Computed values

- Na2ZnGe2S6 (Cc), on the r2SCAN structure: HSE06 hybrid DFT calculated least direct gap 3.49 eV; vs experiment: band gap = 3.25 eV
- 2H-SnS2: DFT (PBE) (remark: without LO-TO splitting) top optical phonon 335 cm-1; vs experiment: highest zone-centre phonon = 339 cm⁻¹ (single crystal, room-temperature far-infrared reflectivity)